Simulation summary

Crystal; Symmetry; System; Functional; Remark; Result; measured
monoclinic ordered SnSe0.5Te0.5; Cm; -; r²SCAN+rVV10; -; "unit-cell parameter a 11.97 Å; b 4.323 Å; lattice constant c 4.638 Å; ρ 6.144 g/cm³; nearest-neighbor distance averaged over all atoms 2.801 Å; angle between the a and c axes of the conventional cell 91.72 deg"; -
HfGeO4; I41/a; -; MN12-L; -; median energy of optical transitions 10.61 eV; -
triclinic CuFeBr2I2; P1; +2% equibiaxial strain in (010), other strain components zero; GGA-PBEsol; -; "mh* (harmonic average over directions) 1.220 m_0; maximum site-projected spin moment 3.477 μB; strain energy per atom 1.733 meV per atom; mean biaxial stress (tension positive) 0.413 GPa"; -
C16H28CuN2O2; C2/c; -2.25% biaxial strain in the (100) plane, other dimensions held; HSE06+D3; -; "nearest-neighbor distance averaged over all atoms 1.140 Å; minimum first-shell distance around C 1.079 Å; maximum first-shell bond length around carbon 1.504 Å"; -
tetragonal Nb3B2; P4/mbm; -; OFR2; -; DOS within ~0.2 eV of EF 0.267 states/eV per atom; -
orthorhombic GeTe5; Cmcm; -; r²SCAN+rVV10; -; formation energy from the elements 0.20 eV per atom; -
orthorhombic W3TaB4; Amm2; (100) in-plane biaxial strain of +3%; r²SCAN; -; computed band gap 0.00 eV; -
tetragonal Mg3La4Ag; P4/mmm; -; AM05; -; DOS within ~0.2 eV of EF 1.041 states/eV per atom; -
triclinic Zr3GeP; P-1; -; r²SCAN+rVV10; -; formation energy from the elements -0.98 eV per atom; -
tetragonal Co3Pt2Pd2Ni; P-4m2; -; r²SCAN; -; "unit-cell parameter a 3.827 Å; lattice constant c 7.230 Å; ρ 13.15 g/cm³; nearest-neighbor distance averaged over all atoms 2.627 Å"; -
rhombohedral ordered SnHgS0.5Se0.5Te; R3m; -; HSE; -; computed band gap 0.00 eV; -
tetragonal V5Se4; I4/m; keeping the Ta5Se4 lattice; GAM; doubtful: this method may have relaxed the cell to another structure than the given one; DOS within ~0.2 eV of EF 0.994 states/eV per atom; -
monoclinic FePdSe4; P21/c; -; GGA-PBEsol; -; mean distance d_avg of the 6 nearest atoms from the Pd site 2.549 Å; -
triclinic CuMnGaS3; P1; moments aligned ↑↑↓↓; HSE; -; "maximum site-projected spin moment 4.410 μB; E − E(FM start) -2.171 meV per Mn atom"; -
tetragonal Pb4CdS4Te; I4/m; +1% [100] uniaxial strain; r²SCAN; -; atomic volume 27.3 A^3/atom; -
tetragonal FePd6Pt; P4/mmm; -; GGA-PBEsol; -; "ρ 12.91 g/cm³; nearest-neighbor distance averaged over all atoms 2.691 Å; unit-cell parameter a 3.855 Å; lattice constant c 7.701 Å; mean distance d_avg of the 12 nearest atoms from the Pt site 2.755 Å"; -
tetragonal AgCu3In3; I4mm; -; r²SCAN; doubtful: it includes the strain energy of another functional's geometry; formation energy from the elements 0.08 eV per atom; -
orthorhombic cesium monouranate (Cs2UO4); Cmmm; -; r²SCAN; -; mh* (harmonic average over directions) 2.464 m_0; -
monoclinic La4Co2ZnCd2; Pm; (001) in-plane biaxial strain of -3%; WC; -; DOS within ~0.2 eV of EF 0.877 states/eV per atom; -
Ba5Pt2Sn; I4/mcm; -; HSE; -; computed band gap 0.00 eV; -
L12 TiPt3; Pm-3m; -; RPA@r²SCAN; -; formation energy from the elements -0.88 eV per atom; -
Cu3Ga3Se4Te2; Cm; -; rVV10; -; atomic volume 25.8 A^3/atom; -
tetragonal ordered InP0.5As0.5; P4/mmm; -; PET-MAD-S 1.6 (machine-learned potential); -; atomic volume 21.9 A^3/atom; -
monoclinic carbon (C); C2/m; +1% [100] uniaxial strain; mBJ; -; electron effective mass m* 0.46 m_0; unstrained C (diamond, Fd-3m): electron mass 0.386 m_e (single crystal, conductivity, time-resolved cyclotron resonance)
orthorhombic BTe; Fmm2; +3.38% [010]/[100] shear strain; r²SCAN+rVV10; doubtful; mh* (harmonic average over directions) 0.278 m_0; -
trigonal AgCu3Al6; P3m1; -; SevenNet-0 (machine-learned potential); without LO-TO splitting; highest optical phonon frequency at Γ 315 1/cm; -
monoclinic Mo2WCo3AlGe2; Pm; -; optPBE-vdW; doubtful: it includes the strain energy of another functional's geometry; formation energy from the elements -0.01 eV per atom; -
tetragonal tungsten triselenide (WSe3); P4/mbm; -; r²SCAN+rVV10; -; computed band gap 0.35 eV; -
NbW7; P4/mmm; at 8 GPa; HISS+SOC; -; atomic volume 15.6 A^3/atom; -
trigonal La2CI2; P-3m1; -; rev-vdW-DF2; -; "isotropic shear modulus μ (Hill approximation) 15.86 GPa; Young's modulus (Voigt–Reuss–Hill average) 40.62 GPa; single-crystal elastic constant C11 78.04 GPa; single-crystal elastic constant C12 28.61 GPa; single-crystal elastic constant C13 11.58 GPa"; -
α-molybdenum monoboride; -; under 6 GPa; HSE; -; DOS within ~0.2 eV of EF 0.265 states/eV per atom; -
C28H26N4S4; P-1; at 3 GPa; r²SCAN+D3(BJ); -; "unit-cell parameter a 5.058 Å; b 6.627 Å; lattice constant c 17.34 Å; ρ 1.688 g/cm³; nearest-neighbor distance averaged over all atoms 1.197 Å; minimum first-shell distance around S 1.722 Å"; C28H26N4S4 (P-1): a = 5.27, b = 7.28, c = 18.461 Å (single crystal, 133 K, single-crystal X-ray diffraction, on the paper's own axes)